Computed values

With GGA-PBE, we obtain for a (110) film of MoNi (about 11 Å thick ({100} on the underlying cubic axes), with Co for the outermost Ni) a theoretical bandgap of 0.0 eV.

With LDA, we obtain for an ultrathin sheet of Mo1 Se4 W1 [Pm, no. 6] (N = 4 layers) a theoretical bandgap of 0.9 eV. Experimentally, Mo0.5W0.5Se2 (monolayer, P63/mmc) has an optical gap of 1.57 eV (monolayer, 300 K, photoluminescence).

Calculations on Cs4CdAsP [R3m] with HSE06@PBE yield a theoretical bandgap of 1.2 eV.

Calculations on an ultrathin sheet of Cd1 Ge1 Se3 [R3m, no. 160] (N = 3 layers) with optB86b-vdW yield a theoretical bandgap of 0.0 eV.

Calculations on Nb1 S4 W1 [Pm, no. 6] with PW91 yield a theoretical bandgap of 0.0 eV.

With PBE0@PBE, we obtain for SrMgO2 [Pnma] a theoretical bandgap of 5.5 eV.

Calculations on cubic boron monophosphide(110) (9.5 Å thick layer) with LDA yield a theoretical bandgap of 0.3 eV. Experimentally, bulk BP (F-43m) has a band gap of 2.0 eV (300 K).

With HSE, we obtain for Al2 Ru1(110) [I4/mmm, no. 139] (17.8 Å thick layer) a theoretical bandgap of 0.0 eV. In the lab, bulk Al2 Ru1 (Fddd) shows a band gap of 0.3 eV (polycrystal, 95% dense, Arrhenius fit of resistivity above 500 K).

With HSE, we obtain for chalcopyrite copper aluminium disulphide a theoretical bandgap of 3.1 eV. Experimentally, it has a band gap of 3.5 eV (chalcopyrite, direct).

Calculations on Cd1 Pb1 S2(100) [Pmn21, no. 31] (5.8 Å thick layer) with GLLB-SC yield a theoretical bandgap of 1.9 eV.

With MS2, we obtain for Cd1 Hg1 Se1 Te1 [R3m, no. 160] a theoretical bandgap of 0.0 eV.

With GGA-PBE, we obtain for Ca2 Ge1 Sn1 Sr2 [Pmn21, no. 31] a theoretical bandgap of 0.3 eV.

With LDA, we obtain for an ultrathin sheet of Ga1 In1 Te2 [P63mc, no. 186] (number of layers: 1) a theoretical bandgap of 1.3 eV.

With HSE06@PBE, we obtain for Ba2 K1 Na3 O8 Sn2 [P1, no. 1] a theoretical bandgap of 3.2 eV.

Calculations on Ag1 Au1(010) [Pmmn, no. 59] (8.1 Å thick layer) with revPBE yield a theoretical bandgap of 0.0 eV.

With PBE0@PBE, we obtain for rutile zinc(II) fluoride(110) [P42/mnm, no. 136] (6.8 Å thick layer) a theoretical bandgap of 6.7 eV. In experiments on bulk ZnF2 (P42/mnm), the band gap is 7.0 eV.